Simulation summary

At the the study of a defect (r2SCAN, against HSE06's band edges) level, a native P interstitial (P_i) in zincblende AlP (F-43m) shows a defect's formation energy in mid-gap, under the growth that favours it of 3.39 eV and an interstitial's formation energy in mid-gap, from its element of 3.39 eV. According to HSE06 hybrid DFT, La4Ba3O9 (Cc) has a formation energy of -3.12 eV per atom. According to r2SCAN meta-GGA, LiNbO3-type TaLiO3 has a density of 7.45 g/cm³, an energy above competing phases of -38 meV/atom and a cohesive energy of 6.56 eV/atom. In the lab, it shows a density of 7.454 g/cm³ (R3c). At the r2SCAN meta-GGA level, half-Heusler SnGaLi (110) shows a surface energy of 0.81 J/m². At the r2SCAN meta-GGA level, CaLa8Hf15Ir16 (P-4m2) shows a formation energy of -0.86 eV per atom. At the r2SCAN+rVV10 level, C4P2F12 (100) (P21/c) shows a surface energy of 0.09 J/m². At the r2SCAN meta-GGA level, NaCl-type ScS shows a formation energy of -2.11 eV per atom. Experiment gives ScS (Fm-3m) a formation enthalpy of -413 kJ/mol (NaCl type, 298 K). At the HSE06+D3 level, CdCa2As2 (Cmc21) shows a magnetic moment of 0.00 μB per atom. At the HSE06 hybrid DFT level, RaSrTi2O6 (P4/mmm) shows a formation energy of -3.17 eV per atom. At the r2SCAN+rVV10 level, Ag4P2S7 (C2/c) shows a magnetic moment of 0.00 μB per atom. At the r2SCAN+U level, Nb8Co8NiSr15O48 (P1) shows a density of 5.62 g/cm³. According to r2SCANh, Sc18ZnY8N27 (P3m1) has a volume of 12.3 Å³ per atom. According to r2SCAN, harmonic, NbTi3C (C2/m) has a lowest optical phonon at Γ (negative if imaginary) by r2SCAN of 105 cm⁻¹, a highest phonon at Γ without the LO shift by r2SCAN of 641 cm⁻¹, a lowest phonon among the waves that double the cell (negative if imaginary) by r2SCAN of 72 cm⁻¹, a most imaginary phonon (negative, or 0 if there is none) by r2SCAN of 0 cm⁻¹, a top of the phonon spectrum by r2SCAN of 641 cm⁻¹ and a mean phonon frequency by r2SCAN of 272 cm⁻¹. At the HSE06 hybrid DFT level, Al2GaN3 (Cm) shows a calculated least direct gap of 4.72 eV and a calculated band gap with spin-orbit coupling of 4.72 eV. Measurements on Al2GaN3 (alloy, P63mc) find a band gap of 4.87 eV (film, optical transmittance and reflectance). According to r2SCAN+rVV10, Th7Te12 (P-6) has a shear modulus of 34 GPa and a Young's modulus of 89 GPa. According to r2SCAN meta-GGA, CoTb3O6 (Cmc21) has a volume of 13.4 Å³ per atom.